First-principles data

Task: estimate the DFT-r2SCAN result for Zr4V3CrAs4 in Pm.
Answer: bulk modulus B$_0$ 139 GPa

Task: estimate the DFT-PBEsol result for SrFe$_4$C$_3$ in P4/mmm.
Answer: bulk modulus B$_0$ 167 GPa

Q: What does DFT-r2SCAN give for Ca$_3$Fe$_3$As$_5$P in P-1?
A: The bulk modulus B$_0$ is 62 GPa.

Task: estimate the DFT-r2SCAN result for Mn$_2$GaGe in I4/mmm.
Answer: bulk modulus B$_0$ 94 GPa

Task: estimate the r²SCAN+U result for CuCdO$_2$ in C2/m.
Answer: bulk modulus B$_0$ 127 GPa

Q: What does DFT-r2SCAN give for Cr$_3$TaSe$_8$ in P6$_3$/mmc?
A: The bulk modulus B$_0$ is 27 GPa.

Task: estimate the DFT-r2SCAN result for SiB$_5$C in Cm.
Answer: bulk modulus B$_0$ 213 GPa

Task: estimate the r²SCAN+rVV10 result for P$_8$O$_{17}$ in P2$_1$/m.
Answer: bulk modulus B$_0$ 42 GPa

Task: estimate the r²SCAN+U result for FeVO2(OH)2 in Pm.
Answer: bulk modulus B$_0$ 149 GPa

Q: What does DFT-r2SCAN give for BaFe4O7 in Pmmn?
A: The bulk modulus B$_0$ is 104 GPa.

Task: estimate the DFT-r2SCAN result for LiVTe$_2$ in C2/m.
Answer: bulk modulus B$_0$ 41 GPa

Task: estimate the DFT-r2SCAN result for Fe$_2$WO$_6$ in R3m.
Answer: bulk modulus B$_0$ 98 GPa

Task: estimate the DFT-r2SCAN result for YCo4Al8 in I4/mmm.
Answer: bulk modulus B$_0$ 126 GPa

Task: estimate the r²SCAN+rVV10 result for Be(PF$_6$)F in R-3.
Answer: bulk modulus B$_0$ 13 GPa

Q: What does DFT-r2SCAN give for PtTi$_4$N$_3$ in P6$_3$/mmc?
A: The bulk modulus B$_0$ is 258 GPa.

Task: estimate the r²SCAN+U result for Cr(SO4)F in C2/c.
Answer: bulk modulus B$_0$ 74 GPa

Task: estimate the DFT-r2SCAN result for Tl$_2$CaO$_4$ in Cmcm.
Answer: bulk modulus B$_0$ 129 GPa

Q: What does DFT-r2SCAN give for BeWO$_4$ in I4$_1$/amd?
A: The bulk modulus B$_0$ is 284 GPa.

Q: What does DFT-r2SCAN give for CaPb(BO3)2 in R-3?
A: The bulk modulus B$_0$ is 115 GPa.

Task: estimate the DFT-r2SCAN result for TiCrB$_3$ in Cmcm.
Answer: bulk modulus B$_0$ 205 GPa

Task: estimate the DFT-r2SCAN result for Ti$_3$TaFe$_2$Ru$_6$Ge$_4$ in R-3m.
Answer: bulk modulus B$_0$ 228 GPa

Q: What does DFT-r2SCAN give for Ta$_2$MnB$_2$ in P4/mbm?
A: The bulk modulus B$_0$ is 257 GPa.

Q: What does DFT-r2SCAN give for Nb$_6$TcBi in Pm-3?
A: The bulk modulus B$_0$ is 187 GPa.

Task: estimate the r²SCAN+U result for MnTcF6 in P2/c.
Answer: bulk modulus B$_0$ 22 GPa

Task: estimate the DFT-r2SCAN result for Ca2C3 in C2/m.
Answer: bulk modulus B$_0$ 85 GPa
Experiment gives Ca2C3 (C2/m) a bulk modulus of 84 GPa (monoclinic C2/m, synchrotron powder XRD on decompression).

Q: What does r²SCAN+rVV10 give for Y$_3$ScCu$_4$Ge$_2$Si$_2$ in Cmc2$_1$?
A: The bulk modulus B$_0$ is 95 GPa.

Task: estimate the DFT-r2SCAN result for FeGa$_2$Al$_6$ in P-62m.
Answer: bulk modulus B$_0$ 90 GPa

Task: estimate the r²SCAN+rVV10 result for Sr2HfS4 in Pbam.
Answer: bulk modulus B$_0$ 60 GPa

Q: What does DFT-r2SCAN give for BeGe$_2$Sb$_2$ in C2/m?
A: The bulk modulus B$_0$ is 60 GPa.

Task: estimate the DFT-r2SCAN result for ZrAuAl in F-43m.
Answer: bulk modulus B$_0$ 128 GPa

Q: What does DFT-r2SCAN give for Hf$_2$NbCrC$_4$ in R-3m?
A: The bulk modulus B$_0$ is 249 GPa.

Q: What does DFT-r2SCAN give for Si5O(PO4)6 in R-3?
A: The bulk modulus B$_0$ is 88 GPa.